Simulation summary

With DFT (r2SCAN), we obtain for trigonal In₃C₂ (P3̄m1) a theoretical density of 6.88 g/cm³, an E_hull (compound itself excluded from the hull) of 854 meV per atom, a cohesive energy of 3.63 eV/atom and a density of states at the Fermi energy of 0.06 per eV per atom.

Calculations on orthorhombic Sr₃Sn₂S₇ (Pbam) with G0W0 with spin-orbit coupling yield a calculated E_gap of 1.6 eV.

With DFT (r2SCAN), we obtain for rhombohedral CsMgH₃ (R3̄m) a magnetic moment per atom of 0.0 μ_B/atom.

With DFT (r2SCAN), we obtain for Co3Ge (Pm-3m) an enthalpy of formation of 0.1 eV/atom.

With r2SCAN+rVV10, we obtain for monoclinic Gd₂SnO₄ (P2₁/m) a cell volume per atom of 17 Å³ per atom.

Calculations on triclinic Ag₂CuSbO₄ (P1) with r2SCAN+rVV10 (remark: the magnetic order is undecided) yield a magnetic moment per atom of 0.1 μ_B/atom.

With DFT (r2SCAN), we obtain for tetragonal RbNbO₃ (P4mm) a cell volume per atom of 16 Å³ per atom. Measurements on RbNbO3 (P-1) find a volume of 17.24 Å³/atom (diffraction).

Calculations on monoclinic FePb₂Sb (C2/m) with r2SCAN+rVV10 (remark: the magnetic order is undecided) yield a magnetic moment per atom of 0.6 μ_B/atom.

Calculations on tetragonal Sr₂N₃H (I4₁md) with hybrid DFT (HSE06) yield a calculated E_gap of 1.5 eV.

With G0W0 with spin-orbit coupling, we obtain for cubic Cs₃Sb a calculated E_gap of 1.8 eV. As measured, it has a band gap of 1.6 eV (DO3).

With r2SCAN+rVV10, we obtain for triclinic RhOSe (P1̄) (remark: the magnetic order is undecided) a largest atomic magnetic moment of 0.37 μB, a saturation magnetisation μ_0M_s of 0.02 T, an absolute value of the spin polarization at EF of 0.00 % and an energy gain of the FM state over the most stable alternative spin configuration of -2 meV per magnetic atom.

Calculations on trigonal FeBe₃ (P3m1) with DFT (r2SCAN) yield an enthalpy of formation of -0.1 eV/atom.

Calculations on the (310) surface of Na3In3Sn5 (P-43m) with r2SCAN+rVV10 yield a surface energy of 0.7 J/m^2.

Calculations on tetragonal Cs₃RuO₂ (P4₂/mnm) with r2SCANh yield an enthalpy of formation of -0.9 eV/atom.

Calculations on tetragonal LaFe₄Si₂ (P4/nmm) with DFT (r2SCAN) yield a largest atomic magnetic moment of 2.61 μB, a saturation magnetisation μ_0M_s of 0.51 T, an absolute value of the spin polarization at EF of 13 % and an energy gain of the FM state over the most stable alternative spin configuration of -20 meV per magnetic atom.

Calculations on orthorhombic LaAl (Cmcm) with DFT (r2SCAN) (remark: the magnetic order is undecided) yield a magnetic moment per atom of 0.1 μ_B/atom.

Calculations on CaCu2O2 (I41/amd) (light: 405, lifetime: 1, gap: HSE06, bands: semilocal) with HSE06, without spin-orbit coupling yield a calculated absorber band gap in the cell of 2.74 eV.

Calculations on tetragonal ZrNbFe₄Sn₂ (P4/mmm) with rev-vdW-DF2 yield a largest atomic magnetic moment of 0.95 μB, a saturation magnetisation μ_0M_s of 0.00 T, an absolute value of the spin polarization at EF of 0.00 % and an energy gain of the FM state over the most stable alternative spin configuration of -28 meV per magnetic atom.

Calculations on orthorhombic ZnScMoS₄ (Imma) with DFT (r2SCAN) yield a largest atomic magnetic moment of 1.85 μB, a saturation magnetisation μ_0M_s of 0.00 T and an energy gain of the FM state over the most stable alternative spin configuration of -107 meV per magnetic atom.

With DFT (r2SCAN), we obtain for monoclinic Cu₄O (C2/m) a magnetic moment per atom of 0.0 μ_B/atom.

Calculations on hexagonal Ba₂CrRuO₆ (P6₃mc) with DFT (r2SCAN) yield a theoretical density of 6.54 g/cm³, an E_hull (compound itself excluded from the hull) of -29 meV per atom and a cohesive energy of 5.51 eV/atom.

With DFT (r2SCAN), we obtain for orthorhombic LuWN₃ (Pnma) a bulk modulus B of 268 GPa.

With DFT (r2SCAN), we obtain for triclinic KCu₂Cl₄F (P1̄) an enthalpy of formation of -1.3 eV/atom.

With DFT (PBEsol), we obtain for SrCaFe2As3P (Pm) a cell volume per atom of 19 Å³ per atom.

With DFT (r2SCAN), we obtain for monoclinic CaCuSnS₂ (Pm) a theoretical density of 4.37 g/cm³, an E_hull (compound itself excluded from the hull) of 43 meV per atom, a cohesive energy of 4.17 eV/atom and a density of states at the Fermi energy of 0.08 per eV per atom.

Calculations on an orthorhombic Zr₄TaWTc₄C₅(100) slab (Pmmn) with DFT (r2SCAN) yield a vacuum work function of 4.1 eV.

With r2SCAN+rVV10, we obtain for an orthorhombic VBi₃(100) slab (Cmce) a vacuum work function of 4.1 eV.

With DFT (r2SCAN), we obtain for MnGe2 (Pmmm) a theoretical density of 6.72 g/cm³, a cohesive energy of 3.65 eV/atom and a density of states at the Fermi energy of 0.232 per eV per atom.

With r2SCAN+rVV10, we obtain for trigonal HBO₂ (P3₂) a G-modulus of 111 GPa and a Young's modulus (Y) of 260 GPa.

Calculations on rhombohedral Li₄Mn(O₂)₃ (R3c) with PBE0 yield a largest atomic magnetic moment of 4.18 μB, a saturation magnetisation μ_0M_s of 0.00 T and an energy gain of the FM state over the most stable alternative spin configuration of -20 meV per magnetic atom.

Calculations on trigonal Sc₃AlCrN₅ (P3m1) with DFT (r2SCAN) yield a theoretical density of 4.41 g/cm³, an E_hull (compound itself excluded from the hull) of 40 meV per atom, a cohesive energy of 6.08 eV/atom and a density of states at the Fermi energy of 0.05 per eV per atom.

With DFT (r2SCAN), we obtain for orthorhombic CrRuP (Pnma) a theoretical density of 7.63 g/cm³, an E_hull (compound itself excluded from the hull) of -143 meV per atom and a cohesive energy of 5.02 eV/atom.